DFT results

Rb2HgF4 [#139], at 1.5 GPa; AM05; volume per atom 20 Å3/atom
CoNi2Cu [P4mm], -1% biaxial strain in the (001) plane; DFT-PBE; volume per atom 11 Å3/atom
α-Zr, +3.38% shear strain between [0001] and [1-100]; DFT-r2SCAN; mean density of states in a window of roughly ±0.2 eV centred on EF 0.852 states/eV per atom; Fermi-surface average of vF 3.659 10⁵ m/s
Sr3ZnFe2O6 [#123]; DFT-PBEsol; volume per atom 13 Å3/atom
HgGa [Aem2]; DFT-r2SCAN; crystallographic density Dx 9.761 g cm⁻³; mean nearest-neighbor separation 2.729 Å; length of lattice vector a 10.80 Å; lattice parameter b 4.715 Å; c-axis length 7.226 Å; average distance from the Hg site to its 7 nearest neighbors 3.024 Å
GeCO4 [P4/nbm]; MACE-MPA-0 (machine-learned potential); lowest zone-center optical phonon frequency (negative if imaginary) 55.48 cm-1
Ca2HfVO6 [#123]; DFT-PBE (remark: doubtful); total magnetic moment per atom 0.1 μB per atom
MgZn2O3 [P3m1], -2% uniaxial strain along [1-100]; rigid-ion Morse (force field); strain energy 1.397 meV per atom; stress along the uniaxial loading direction (positive for tension) -1.859 GPa
Sb2Se2Te [#166], +3% biaxial strain in the (0001) plane, other dimensions held; DFT (LDA); strain energy 16.45 meV per atom; mean in-plane normal stress in the tension-positive convention 3.242 GPa
LiNbNCl [#187]; PBE+D3(BJ); volume per atom 13 Å3/atom
3C-SiC, -1.5% uniaxial strain along [001]; SCAN (remark: without LO-TO splitting); highest optical phonon frequency at Γ 798 cm-1; vs experiment: unstrained SiC (3C (zinc blende), F-43m): highest zone-centre phonon 797.5 cm⁻¹ (292 K, FTIR reflectance)
WVS3Se [P3m1]; DFT-HSE06; maximum local spin moment 1.098 μ_B